{"formula": "NbTa2W3", "sg": "P4/mmm", "xc": "optB88-vdW", "average DOS within approximately ±0.2 eV of the Fermi level [states/eV per atom]": 0.714}
{"formula": "Cu₂MnZrS₄", "sg": "No. 42", "xc": "GGA-PBEsol", "atomic volume [Å³ per atom]": 19.4}
{"formula": "Co₃Si", "sg": "No. 221", "xc": "HSE", "remark": "without LO-TO splitting", "highest optical phonon frequency at Γ [cm-1]": 314}
{"formula": "VAlB", "sg": "Cmcm", "xc": "HSE", "average DOS within approximately ±0.2 eV of the Fermi level [states/eV per atom]": 0.392}
{"formula": "Cd₂Hg₂SeTe₃", "sg": "No. 156", "xc": "Stillinger-Weber (force field)", "shear modulus (VRH average) [GPa]": 18.05, "Hill Young's modulus E_H [GPa]": 47.69, "C11 [GPa]": 70.42, "C12 [GPa]": 33.69, "C13 [GPa]": 29.85, "C33 [GPa]": 72.48}
{"formula": "Fe₂BC", "sg": "No. 38", "xc": "r²SCAN", "magnetic moment per atom [μ_B/atom]": 1.30}
{"formula": "CaLaCoNi", "sg": "No. 38", "xc": "PET-OMat-S (machine-learned potential)", "remark": "without LO-TO splitting", "highest optical phonon frequency at Γ [cm-1]": 228}
{"formula": "LiAgSc₂S₄", "sg": "No. 82", "xc": "TASK", "directional harmonic mean hole mass ⟨1/m_h*⟩⁻¹ [m_e]": 2.296}
{"formula": "Y₂Cu₂Te", "sg": "No. 187", "xc": "GGA-PBEsol", "bulk elastic modulus [GPa]": 78}
{"formula": "Zn₈SeTe₇", "sg": "No. 115", "xc": "GGA-PBEsol", "atomic volume [Å³ per atom]": 27.2}
{"formula": "3R-Lu₂CCl₂", "xc": "HSE06+D3(BJ)", "atomic volume [Å³ per atom]": 19.7}
{"formula": "Ba₂Zn₄BiP₃", "sg": "No. 21", "xc": "r²SCAN", "average DOS within approximately ±0.4 eV of the Fermi level [states/eV per atom]": 0.309, "ω_max(Γ) of the simulation cell [cm-1]": 271.7}
{"formula": "PdAuCuIn", "sg": "No. 47", "xc": "GGA-PBEsol", "remark": "without LO-TO splitting", "highest optical phonon frequency at Γ [cm-1]": 193}
{"formula": "GaAlAs₂", "sg": "No. 122", "case": "on the lattice of GaAlP2", "xc": "r²SCAN", "computed band gap E_g [eV]": 1.59}
{"formula": "Sn₅GeSi₄C₂", "sg": "No. 8", "case": "-2% biaxial strain in the (001) plane", "xc": "PET-MAD-S 1.6 (machine-learned potential)", "strain energy [meV/atom]": 9.150, "mean biaxial stress (tension positive) [GPa]": -3.410}
{"formula": "CuRh₂Zn", "sg": "No. 119", "xc": "HSE", "atomic volume [Å³ per atom]": 13.3}
{"formula": "CdHg₂TeSSe", "sg": "No. 4", "xc": "Stillinger-Weber (force field)", "polycrystalline transverse sound velocity [km/s]": 1.723, "elastic-constant Debye temperature T_D [K]": 187.7}
{"formula": "Sc₂ZnAl", "sg": "No. 225", "xc": "r²SCAN", "average DOS within approximately ±0.2 eV of the Fermi level [states/eV per atom]": 0.570, "mean magnitude of the group velocity on the Fermi surface [10⁵ m/s]": 3.800, "unscreened plasma energy averaged over polarisation directions [eV]": 3.582, "mean ρ_0 × λ over crystal directions [10⁻¹⁶ Ω m²]": 16.29}
{"formula": "Al₃InN₂PAs", "sg": "No. 25", "xc": "TASK", "average DOS within approximately ±0.4 eV of the Fermi level [states/eV per atom]": 0.084}
{"formula": "Ru₂C", "sg": "No. 58", "xc": "rMS-RPBEl", "average DOS within approximately ±0.2 eV of the Fermi level [states/eV per atom]": 0.965}
{"formula": "K2PdO2", "sg": "Cmc21", "xc": "MACE-MPA-0 (machine-learned potential)", "remark": "without LO-TO splitting", "highest optical phonon frequency at Γ [cm-1]": 412}
{"formula": "YScIn₂N₄", "sg": "No. 160", "xc": "vdW-DF-cx", "directional harmonic mean hole mass ⟨1/m_h*⟩⁻¹ [m_e]": 0.421}
{"formula": "Ni₂CuSn", "sg": "No. 194", "xc": "LDA", "atomic volume [Å³ per atom]": 13.3, "observed": "Ni2CuSn (Fm-3m): volume 13.05 Å³/atom (diffraction)"}
{"formula": "Al₃B₂P₅", "sg": "No. 160", "xc": "GGA-PBEsol", "remark": "doubtful", "average high-frequency dielectric constant": 9.574, "direction-averaged lattice contribution to the thermal conductivity at 300 K [W/m-K]": 29.83, "κ_L (⊥ c, 300 K) [W/m-K]": 33.50, "lattice thermal conductivity (κ_xx + κ_yy + κ_zz)/3 at 300 K with one isotope per element [W/m-K]": 30.04, "mean long-wavelength refractive index": 3.094}
{"formula": "RbKAlF₅", "sg": "No. 47", "case": "+3% shear strain between [010] and [100]", "xc": "HSE", "computed minimum vertical band gap [eV]": 8.498}
{"formula": "YScAu₂Ga₂", "sg": "No. 12", "xc": "r²SCAN+D3(BJ)-ATM", "atomic volume [Å³ per atom]": 19.3}
{"formula": "Cd₃Zn₃S₂Se₄", "sg": "No. 156", "case": "+0.8% uniaxial strain along [1-100]", "xc": "Stillinger-Weber (force field)", "atomic volume [Å³ per atom]": 24.3}
{"formula": "Sr₂IrZnC", "sg": "No. 123", "case": "on the lattice of Sr2IrAuC", "xc": "GGA-PBEsol", "average DOS within approximately ±0.2 eV of the Fermi level [states/eV per atom]": 0.485, "unscreened plasma energy averaged over polarisation directions [eV]": 4.535, "bare in-plane plasma frequency ω_p,ab [eV]": 3.475, "Drude plasma energy ħω_p along the c axis [eV]": 6.128, "mean ρ_0 × λ over crystal directions [10⁻¹⁶ Ω m²]": 15.21, "basal-plane resistivity scaling figure of merit (ρ_0λ) [10⁻¹⁶ Ω m²]": 22.36}
{"formula": "Cu₂CdGeSTe₃", "sg": "No. 8", "xc": "SevenNet-0 (machine-learned potential)", "lowest Γ-point phonon frequency excluding acoustic modes (imaginary reported as negative) [cm-1]": 37.54}
{"formula": "WTiSi", "sg": "Pmmn", "case": "on the lattice of WMoSi", "xc": "GGA-PBEsol", "room-temperature resistivity [uOhm cm]": 57.5}
{"formula": "Sn₅S₂Te₃", "sg": "No. 8", "case": "+2% biaxial strain in the (001) plane", "xc": "SevenNet-0 (machine-learned potential)", "remark": "without LO-TO splitting", "highest optical phonon frequency at Γ [cm-1]": 175}
{"formula": "La₂AgAuIn₂Ga₄", "sg": "No. 5", "case": "-1.6% biaxial strain in the (001) plane", "xc": "r²SCAN", "d_max from Au to its first coordination shell [Å]": 2.687, "strain perpendicular to the (001) plane [%]": 1.347}